Calculated properties

crystal, symmetry, theory, estimated Ce³⁺ 5d→4f emission energy [eV]
LuCuO2, "R-3m, no. 166", "an estimate of Ce³⁺'s light (PBEsol ΔSCF and a learned potential's force constants, scaled to measurement)", 2.60